Simulation summary

formula, symmetry, functional, volume [Å³ per atom], measured
Li2HfAs2, "P-3m1, no. 164", r2SCAN+rVV10, 18, -
Sm2Te3, Pnma, HSE06+D3, 30, -
Sn3As4, "R-3m, no. 166", PBEsol, 23, -
Ni4CuBe8, R-3m, r²SCAN, 9, -
Ca3CdTe2Br4, "R3m, no. 160", HSE06+D3, 30, -
Ti6Ge2N9, "R-3m, no. 166", r²SCAN, 10, -
HfO2, I4/m, PBE0, 17, HfO2 (P21/c): volume 11.53 Å³/atom (diffraction)
NiGe3, Im-3, PBEsol, 18, -
ordered GaAs0.875P0.125, "F-43m, no. 216", r²SCAN, 22, -
Mg4RhCu, "P4/nbm, no. 125", revTPSS, 18, -
LiSbO3, "R3c, no. 161", r²SCAN, 10, LiSbO3 (Pnna): volume 10.78 Å³/atom (diffraction)
B19 WIr, -, r²SCAN, 15, volume 14.78 Å³/atom (diffraction)
Hf2CS2, "P-3m1, no. 164", rev-vdW-DF2, 18, -
MgS, "P4_2/mnm, no. 136", r²SCAN, 24, MgS (Fm-3m): volume 17.61 Å³/atom (diffraction)
BaHo2PdO5, "Pnma, no. 62", r²SCAN, 14, BaHo2PdO5 (P4/mbm): volume 13.84 Å³/atom (diffraction)
InMoO3, "R-3, no. 148", r2SCAN+U, 12, -
Ra2SiO4, "P-3m1, no. 164", r²SCAN, 18, -
Na2Cr3Hf4Si3O24, "C2, no. 5", r²SCAN, 15, -
CsAu3SnSi2Te6, "P3, no. 143", r2SCAN+rVV10, 34, -
koechlinite (Bi2MoO6), -, r²SCAN, 14, volume 13.64 Å³/atom (diffraction)
Tl2Pd2O5, "P4_2/mmc, no. 131", r²SCAN, 14, -
CsCuO, "I4_1/acd, no. 142", r2SCAN+U, 24, CsCuO (Ama2): volume 25.60 Å³/atom (diffraction)
K2In2As3, C2/m, r²SCAN, 32, K2In2As3 (P21/c): volume 28.71 Å³/atom (diffraction)
Al3Ge2Sb3, "R3m, no. 160", r²SCAN, 28, -
HgTe5, P3221, r2SCAN+rVV10, 33, -
TeSeO4, Pbam, HSE06+D3, 15, TeSeO4 (P1): volume 15.14 Å³/atom (diffraction)
Nb5TlPb2Te2, "P4/mmm, no. 123", rev-vdW-DF2, 24, -
VW4Mo4, "Fmmm, no. 69", r²SCAN, 15, -
Sn3AsTe2, P-3m1, PBEsol, 28, -
CaBi2O4, "R-3m, no. 166", HSE06+D3, 18, -
RbTlMn3Te4, Pbam, r2SCAN+rVV10, 32, -
Ag2Bi4O6(CO3), Fmm2, optB86b-vdW, 15, -